DFT results

compound	symmetry	system	lab value	method	remark	result
B19 CdAu	Pmma	on the lattice of ZrAu	-	DFT-HSE06	-	mean density of states in a window of roughly ±0.2 eV centred on EF 0.257 states/eV per atom; Fermi-surface average of vF 13.12 10⁵ m/s
Co4NiNb	F-43m, no. 216	lattice fixed to that of NbIrCo4	-	DFT-r2SCAN	without LO-TO splitting	highest Γ-point phonon frequency 365 cm^-1
ordered Sn1.5Si0.5C3	R3m, no. 160	-	-	PET-OMat-S (machine-learned potential)	without LO-TO splitting	highest Γ-point phonon frequency 1072 cm^-1
AgSrAsO4	Cmcm, no. 63	-	-	optB88-vdW	-	heat of formation -1.75 eV per atom
CaS3	Aea2, no. 41	(001) in-plane biaxial strain of -0.75%	-	DFT-PBEsol	-	volume 21.1 Å³/atom
SbOF	Pna21	-	SbOF (Pnma): volume = 16.62 Å³/atom (diffraction)	r2SCAN+D3(BJ)	-	volume 16.9 Å³/atom
ordered MoSSe0.5Te0.5	Cm, no. 8	(100) in-plane biaxial strain of +2%	-	PET-OMAD-S+D3(BJ) (machine-learned potential)	without LO-TO splitting	highest Γ-point phonon frequency 421 cm^-1
MgLiRbO2	C2/m, no. 12	-	-	DFT-r2SCAN	-	me* 0.42 m₀
Ga2AsBi	I-42d, no. 122	-	-	DFT-PBEsol	-	elastic modulus C44 38.97 GPa; largest normal-mode wavenumber at the simulation cell's Brillouin-zone center 245.3 cm^-1; Poisson's ratio from the Hill-averaged bulk and shear moduli 0.261; aggregate compressional wave velocity VP 3.772 km s⁻¹; shear sound speed (polycrystalline) 2.144 km s⁻¹; Debye temperature ΘD from the average sound velocity 237.2 K
LaAgMgCa	Imm2, no. 44	-	-	DFT (LDA)	-	calculated band gap 0.00 eV
TiRb2Cl2I4	C2/m, no. 12	-	-	DD-r2SCANH	-	calculated Eg^dir 2.732 eV
InPtZr6	Pm-3, no. 200	-	-	DFT-PBEsol	-	min. optical phonon freq. at Γ (imag. as negative) 88.83 cm^-1; e-ph coupling constant 1.080; mean free path le of conduction electrons at 300 K 2.022 nm
Al2In3NAs4	R3m, no. 160	-	-	DFT-PBEsol	-	heat of formation -0.20 eV per atom
Ge2N2O	Cmc21	-	-	r2SCAN+D3(BJ)	-	calculated band gap 3.39 eV
Hf6PtAl2	P-62m	-3% biaxial strain in the (11-20) plane, other dimensions held	-	DFT-r2SCAN	without LO-TO splitting	highest Γ-point phonon frequency 351 cm^-1
ZnAl2SiN4	Pm	-	-	DFT-PBEsol	-	heat of formation -1.12 eV per atom
CeCoGe3	I4mm	+0.5% uniaxial strain along [100]	unstrained CeCoGe3 (I4mm): volume = 18.34 Å³/atom (diffraction)	DFT-HSE06	-	volume 17.4 Å³/atom
Si2CGe	Pmn21	-1.2% uniaxial strain along [010]	-	DFT (LDA)	-	volume 14.2 Å³/atom
ordered Cd0.75Zn0.25Se0.25Te0.75	Cm, no. 8	-	-	Stillinger-Weber (force field)	-	incompressibility 48 GPa
ordered Mg0.25Hg0.75Se0.25Te0.75	R3m, no. 160	-	-	DFT-PBEsol	-	elastic modulus C44 10.76 GPa; Poisson's ratio from the Hill-averaged bulk and shear moduli 0.363; aggregate compressional wave velocity VP 2.917 km s⁻¹; shear sound speed (polycrystalline) 1.354 km s⁻¹; Debye temperature ΘD from the average sound velocity 141.9 K
AlGaInN3	Cm, no. 8	-	-	DFT-PBEsol	doubtful	εs 10.9
Ag2SiSeTe2	Cmc2_1, no. 36	-	-	DFT-PBEsol	-	volume 27.4 Å³/atom
CuAu2FrSe2	C2/m, no. 12	-2% [010] uniaxial strain	-	DFT-PBEsol	-	min. optical phonon freq. at Γ (imag. as negative) 34.58 cm^-1; average high-frequency dielectric constant 6.478; isotropically averaged refractive index n(λ → ∞) 2.545
antiperovskite AlGd3C	-	-	-	SevenNet-l3i5 (machine-learned potential)	-	min. optical phonon freq. at Γ (imag. as negative) 70.18 cm^-1
BaSr2In4O9	R32	-	-	DFT-PBEsol	-	me* 0.29 m₀
BiSr2I	R-3m, no. 166	-	-	PET-OMat-S (machine-learned potential)	-	volume 42.2 Å³/atom
L12 Pt3Zr	-	(001) in-plane biaxial strain of -1.5%	unstrained Pt3Zr (Pm-3m): volume = 15.88 Å³/atom (diffraction)	r2SCAN+rVV10	-	volume 15.9 Å³/atom
NbInO4	F-43m, no. 216	-	-	GW (G0W0 from HSE06)	-	calculated Eg^dir 7.093 eV
InZnPtZr	F-43m, no. 216	-	-	DFT-PBEsol	-	heat of formation -0.58 eV per atom
ordered Hf0.5Ti0.5GeO4	Cm, no. 8	-	-	HSE03	-	volume 11.5 Å³/atom
InTe	R3m, no. 160	(0001) in-plane biaxial strain of -1.5%	unstrained InTe (tetragonal, I4/mcm): density = 6.29 g/cm³	r2SCAN+D3(BJ)	-	unit cell dimension a 4.253 Å; c-axis length 27.03 Å; ρ_calc 5.704 g/cm³; average nearest-neighbor distance 2.805 Å; distance from tellurium to the closest atom in its first coordination shell 2.832 Å; maximum first-shell Te–neighbour separation r_max 2.833 Å
SnHfO4	Cmmm, no. 65	(001) in-plane biaxial strain of -3%	-	DFT-HSE06	-	calculated band gap 4.37 eV